Computed values

* ZrCl in P-3m1: rVV10 volume 22.5 Å³ per atom [measured: ZrCl (R-3m): volume = 22.37 Å³/atom (diffraction)]
* Rb2TaF2Br4 in C2/m, (110) surface, 17.8 Å film: vdW-DF2 work function 3.67 eV
* tetragonal ScAg2Zn in P4mm, (110) facet, 9.4 Å thick: r2SCAN meta-GGA work function 3.89 eV
* CaZn4Si3 in P4/mmm, neutral Zn vacancy, 32-atom cell, from the pure elements: GGA-PBEsol formation energy 0.44 eV
* monoclinic Hf3TiMo2C4N2 in C2: HSE06 hybrid DFT calculated band gap 0.00 eV
* rhombohedral La3LuO6 in R-3, neutral V_O defect (site 2 of 2), 40-atom host supercell, chemical potentials taken from the elemental phases: r2SCAN+D4 formation energy 7.03 eV
* Nb2CuSn in P4/mmm: HSE06 hybrid DFT density of states within about 0.4 eV of the Fermi level 0.342 states/eV per atom
* mitrofanovite Pt3Te4, Zr_Pt defect (next to 3 Pt and 3 Te), site fraction 1/12: vdW-DF2 density of states within about 0.4 eV of the Fermi level 0.475 states/eV per atom
* ScAu2Si in Cmcm, (001) surface, 3.5 Å film: r2SCAN meta-GGA density of states within about 0.2 eV of the Fermi level 0.755 states/eV per atom
* orthorhombic TaNb2WP4 in Pmm2, neutral Nb_W defect, 32-atom host supercell, chemical potentials taken from the elemental phases: r2SCAN meta-GGA formation energy -1.39 eV
* Mg6IrBi2 in P31m, Mn substituting for Ir, 1 in 6: r2SCAN meta-GGA substitution energy 1.77 eV
* orthorhombic NbNiGe in Pnma, (100) facet, 6.2 Å thick: optB86b-vdW (remark: doubtful: it includes the strain energy of another functional's geometry) surface energy 2.82 J/m²
* tetragonal CoAg3Zn4 in P4/mmm, (110) facet, 10.1 Å thick: DFT-LDA density of states within about 0.2 eV of the Fermi level 0.500 states/eV per atom
* monoclinic Sc3Zn4Al2 in C2/m: r2SCAN meta-GGA shortest distance between two atoms 2.497 Å
* cubic Ti4Co7Ge6 in Im-3m, Sn_Ge defect, site fraction 1/12: DFT-LDA (remark: doubtful: it includes the strain energy of another functional's geometry) substitution energy 1.29 eV
* AgCuCdSiTe4 in I-4, Bi substituting for Si, 1 in 5: r2SCAN meta-GGA lattice constant a 6.297 Å, lattice constant c 12.28 Å, mean distance from the doped site to its 4 nearest neighbours 2.952 Å, change in volume per atom 2.502 %
* orthorhombic CsRbLi2Br4 in Amm2, S_Br defect (site 2 of 3), site fraction 1/16: HSE06 hybrid DFT lattice constant a 7.831 Å, lattice constant b 4.431 Å, lattice constant c 15.52 Å, mean distance from the doped site to its 2 nearest neighbours 2.500 Å, change in volume per atom -0.139 %
* orthorhombic TaNi5 in Cmmm, (100) facet, 9.0 Å thick: r2SCAN meta-GGA work function 4.62 eV
* orthorhombic iron disilicide, substitutional vanadium on the iron site (site 2 of 2), site fraction 1/16: r2SCAN meta-GGA net spin moment of the cell 1 μB, largest spin moment on one atom 0.370 μB
* cubic ScPtAgIn in F-43m: PET-MAD-S 1.6 (machine-learned potential) shear modulus (Hill average) 32.50 GPa, Young's modulus (Hill average) 89.38 GPa, elastic constant C11 135.4 GPa, elastic constant C12 111.0 GPa, elastic constant C44 61.17 GPa, Poisson's ratio (Hill average) 0.375
* trigonal Pd2Ge in P31m, As_Ge defect (site 2 of 2), site fraction 1/9: r2SCAN meta-GGA lattice constant a 6.670 Å, lattice constant c 3.524 Å, mean distance from the doped site to its 9 nearest neighbours 2.652 Å, change in volume per atom 0.342 %
* tetragonal LaRhPdSbAs in P4/nmm, (100) facet, 13.4 Å thick: TASK density of states within about 0.2 eV of the Fermi level 0.466 states/eV per atom
* stannite CZGSe, Ir_Cu defect, site fraction 1/8: r2SCAN meta-GGA substitution energy 2.48 eV
* Ag2S in Cmcm, Pt substituting for Ag (6-fold site), 1 in 16: optB88-vdW (remark: doubtful: it includes the strain energy of another functional's geometry) substitution energy 0.86 eV
* monoclinic La3InSn3 in C2/m, (001) facet, 14.7 Å thick: vdW-DF-cx calculated band gap 0.00 eV
* monoclinic TiCr2TeS5 in Cm: HSE06 hybrid DFT net magnetic moment 0.54 μB per atom
* triclinic Ti2Ta4Nb in P-1: r2SCAN meta-GGA lattice constant a 2.848 Å, lattice constant b 7.131 Å, lattice constant c 7.182 Å
* kappa-phase Zr9Mo4O3, Ta_Zr defect (14-fold site), site fraction 1/18: r2SCAN meta-GGA density of states within about 0.4 eV of the Fermi level 0.637 states/eV per atom
* tetragonal NbPd3Zn2 in P4/mmm, (110) facet, 4.0 Å thick: HSEsol work function 4.45 eV
* monoclinic Li3Ag3Au5 in Cm: r2SCAN meta-GGA calculated band gap 0.00 eV
* hexagonal Mg4Pd2GaAl in P-6m2, In_Pd defect (next to 3 Al and 8 Mg), site fraction 1/8: HSE06 hybrid DFT (remark: doubtful) density of states within about 0.4 eV of the Fermi level 0.209 states/eV per atom
* rhombohedral CoPtNi3 in R3m, (11-20) facet, 6.4 Å thick: HSEsol (remark: doubtful: it includes the strain energy of another functional's geometry) surface energy 1.98 J/m²